First-principles data

According to DFT (LDA), NaCoCl3 in Cmcm, #63 has a max. atomic spin moment m_s of 2.381 Bohr magnetons.
At the vdW-DF level, β-CsCrCl3 (remark: not the ground state) shows a max. atomic spin moment m_s of 3.784 Bohr magnetons. Experiment gives CsCrCl3 (phase not stated) an ordered moment of 3.2 μB (for Cr, neutron diffraction).
At the DFT (PBEsol) level, a F_O center (site 5 of 5) in Al2GeSiO7 in Cm, #8 (14.3% F doping) (remark: doubtful: differences from other cells or methods may come from unequal k-meshes, smearings or other settings) shows a max. atomic spin moment m_s of 0.116 Bohr magnetons.
According to DFT (PBE), LiMnF3 in P6_322, #182 (remark: not the ground state) has a max. atomic spin moment m_s of 4.247 Bohr magnetons.
According to DFT (PBE), a neutral V_Ta center in M-type YTaO4 (24-atom supercell) (remark: doubtful) has a max. atomic spin moment m_s of 0.956 Bohr magnetons.
According to vdW-DF-C09, CrF3 in R-3c, #167 has a max. atomic spin moment m_s of 2.768 Bohr magnetons. Measurements on it find an ordered moment of 3 μB (for Cr, 4.2 K).
According to DFT (LDA), AgCrSeTe in Cm, #8 has a max. atomic spin moment m_s of 2.744 Bohr magnetons.
According to DFT (r2SCAN), Eu3Zn6As4P2 in C2/m, #12 has a max. atomic spin moment m_s of 6.786 Bohr magnetons.
According to DFT (LDA), ilmenite-type MnGeO3 in R-3, #148 has a max. atomic spin moment m_s of 4.686 Bohr magnetons. When MnGeO3 (R-3) is measured, the ordered moment is 4.6 μB (for Mn, at 4.2 K, by neutron diffraction, on a powder).
At the r2SCAN0 level, a two-dimensional structure of CdCl2-type NiCl2 (1-layer) shows a max. atomic spin moment m_s of 1.725 Bohr magnetons.
According to HSEsol, a (11-20)-oriented NaCrSe2 surface in R-3m, #166 (7.3 Å thick film) has a max. atomic spin moment m_s of 3.327 Bohr magnetons.
According to HSE06@PBE, a two-dimensional structure of ReAg2Cl6 in R-3, #148 (number of layers: 2) has a max. atomic spin moment m_s of 2.159 Bohr magnetons.
According to TPSS, K substituting for Ba in Ba2HfZrO6 in P4/mmm (25% K) has a max. atomic spin moment m_s of 0.077 Bohr magnetons.
According to DFT (r2SCAN), CsErS4 in P4/nbm, #125 (remark: not the ground state) has a max. atomic spin moment m_s of 2.921 Bohr magnetons.
According to hybrid DFT (HSE06), a two-dimensional structure of CrOCl has a max. atomic spin moment m_s of 2.497 Bohr magnetons.
At the revPBE level, a two-dimensional structure of CrI3 shows a max. atomic spin moment m_s of 3.414 Bohr magnetons.
According to DFT (PBE), a neutral V_Ga center in wurtzite GaN in P6_3mc, #186 (36-atom supercell) has a max. atomic spin moment m_s of 0.440 Bohr magnetons.
At the DFT (PBEsol) level, a neutral H_i center in cubic K2SiF6 in Fm-3m, #225 (36-atom supercell) (remark: doubtful) shows a max. atomic spin moment m_s of 0.741 Bohr magnetons.
According to MS2, Mg2CoO4 in Fd-3m, #227 has a max. atomic spin moment m_s of 3.159 Bohr magnetons.
According to RPBE+D3, P substituting for S (site 2 of 2) in 4H-SnS2 in P63mc (1 in 16) has a max. atomic spin moment m_s of 0.502 Bohr magnetons.
At the DFT (PBE) level, NiO in R-3m, #166 shows a max. atomic spin moment m_s of 1.348 Bohr magnetons. As measured, NiO (R-3m) has an ordered moment of 2 μB (rhombohedral, for Ni, neutron diffraction).
At the r2SCAN+rVV10 level, GeCr2SiTe6 in R3 shows a max. atomic spin moment m_s of 3.134 Bohr magnetons.
According to r2SCAN+rVV10, VCrP2Se8 in C2, #5 has a max. atomic spin moment m_s of 2.913 Bohr magnetons.
According to hybrid DFT (HSE06), monoclinic KCrF3 has a max. atomic spin moment m_s of 3.745 Bohr magnetons. In experiments on it, the ordered moment is 3.34 μB (monoclinic perovskite (I112/m), for Cr, 10 K, neutron powder diffraction).